{"compound": "LiNi₂Si₂", "space_group": "P3̄m1, trigonal", "method": "DFT (r2SCAN)", "volume per atom [Å³ per atom]": 12}
{"compound": "Be₁₀C₇Ce₂", "space_group": "I4/mmm, tetragonal", "method": "DFT-PBE", "volume per atom [Å³ per atom]": 8}
{"compound": "Hf6Ni8Be15", "space_group": "Fm-3m", "method": "DFT (r2SCAN)", "volume per atom [Å³ per atom]": 11}
{"compound": "Be₃Mn₂Rh", "space_group": "P6₃/mmc, hexagonal", "method": "DFT (r2SCAN)", "volume per atom [Å³ per atom]": 11}
{"compound": "CsSb₁₂V₄", "space_group": "Im3̄, cubic", "system": "no spin", "method": "DFT (r2SCAN)", "volume per atom [Å³ per atom]": 26}
{"compound": "EuF₃", "space_group": "P6₃/m, hexagonal", "measured": "EuF3 (Pnma): volume 12.74 Å³/atom (diffraction)", "method": "DFT (r2SCAN)", "volume per atom [Å³ per atom]": 14}
{"compound": "NdOI", "space_group": "P4/nmm", "method": "DFT-PBE", "volume per atom [Å³ per atom]": 29}
{"compound": "Cs2HgSnSe4", "space_group": "I-42m", "method": "r²SCAN+rVV10", "volume per atom [Å³ per atom]": 33}
{"compound": "Ba₂HfNbO₆", "space_group": "Fm3̄m, cubic", "method": "DFT (r2SCAN)", "volume per atom [Å³ per atom]": 14}
{"compound": "perovskite-type RbNbO3", "space_group": "Amm2", "measured": "volume 13.63 Å³/atom (300 K, diffraction)", "method": "DFT-PBE", "volume per atom [Å³ per atom]": 14}
{"compound": "TmNi3In2", "space_group": "R3m", "method": "DFT (r2SCAN)", "volume per atom [Å³ per atom]": 16}
{"compound": "TlPbPS4", "space_group": "Pnma", "measured": "volume 25.05 Å³/atom (293 K, diffraction)", "method": "r²SCAN+rVV10", "volume per atom [Å³ per atom]": 25}
{"compound": "Sn₅Sr₃", "space_group": "P6̄2m, hexagonal", "measured": "Sn5Sr3 (Cmcm): volume 30.90 Å³/atom (diffraction)", "method": "DFT (r2SCAN)", "volume per atom [Å³ per atom]": 33}
{"compound": "Bi₂PbS₄", "space_group": "C2/m, monoclinic", "measured": "Bi2PbS4 (Pnma): volume 25.19 Å³/atom (diffraction)", "method": "r²SCAN+rVV10", "volume per atom [Å³ per atom]": 26}
{"compound": "TlAgS", "space_group": "P21/m", "method": "optB86b-vdW", "volume per atom [Å³ per atom]": 25}
{"compound": "Li7ONTe", "space_group": "Ima2", "method": "DFT (r2SCAN)", "volume per atom [Å³ per atom]": 12}